Computed values

Task: estimate the r²SCAN result for titanium on the tantalum site (Ti<sub>Ta</sub>) in MoTaZr<sub>2</sub>C<sub>4</sub> (#1) (1 in 4) (remark: doubtful: the cells may differ in a second way, such as a distortion that only some of them made, so their differences needn't come from the stated change).
Answer: substitutional energy -0.52 eV

Task: estimate the LDA result for Zn<sub>2</sub>MgO<sub>3</sub> (#11).
Answer: calculated largest E<sub>g</sub> near the Fermi energy 1.756 eV and calculated energy gap between occupied and unoccupied states 1.756 eV
Experiment gives Zn2MgO3 (alloy, P63mc) a band gap of 3.99 eV (film, optical transmission).

Q: What does vdW-DF-C09 give for the (100) surface of WFePt2 (I4/mmm) (7.5 Å film)?
A: The DOS near E<sub>F</sub> (about ±0.2 eV) is 0.795 states/eV per atom, the spin polarization near the Fermi level is -28.82 % and the highest spin moment of any atom is 2.604 Bohr magnetons.

Q: What does PET-OMat-S (machine-learned potential) give for Sn<sub>4</sub>Ti<sub>6</sub>Hf (#166)?
A: The C<sub>44</sub> is 38.90 GPa, the ν<sub>VRH</sub> is 0.322, the longitudinal wave velocity of the polycrystalline aggregate is 4.750 km s⁻¹, the polycrystalline transverse sound velocity is 2.433 km s⁻¹ and the Debye temperature Θ<sub>D</sub> from the average sound velocity is 302.5 K.

Task: estimate the r²SCAN result for the FeSeO<sub>4</sub>(100) surface (#31) (11.9 Å film) (remark: not the ground state).
Answer: total magnetic moment per atom 0.67 μB per atom

Task: estimate the PBEsol result for the (100) surface of SrAg2Te2 (I4/mmm) (8.4 Å film).
Answer: EA 3.57 eV

Q: What does r²SCAN give for Ti4NiCu3 (Pmm2)?
A: The DOS near E<sub>F</sub> (about ±0.4 eV) is 0.622 states/eV per atom.

Q: What does SCAN+rVV10 give for the (110) surface of ZrRuRhGa (F-43m) (6.6 Å film)?
A: The calculated bandgap is 0.00 eV.

Q: What does BEEF-vdW give for a (10-10) slab of Ga<sub>3</sub>CoZr<sub>2</sub> (about 9 Å thick (on the ordered crystal's own axes))?
A: The E<sub>vac</sub> − E<sub>F</sub> is 3.89 eV.

Q: What does PBEsol+DMFT give for VO2 (Cmcm)?
A: The long-time d-shell moment in the paramagnet (maximum over sites) is 1.909 Bohr magnetons and the highest instantaneous on-site magnetic moment of the d electrons is 2.150 Bohr magnetons.

Task: estimate the r²SCAN result for a neutral rubidium-site vacancy (V<sub>Rb</sub>) in OsRb<sub>2</sub>F<sub>2</sub>Cl<sub>4</sub> (#12) (36-atom cell).
Answer: largest atomic shift in the host crystal 0.358 Å

Task: estimate the PBEsol result for Zn<sub>6</sub>GeO<sub>8</sub> (#225) (remark: doubtful).
Answer: lattice parameter a 8.510 Å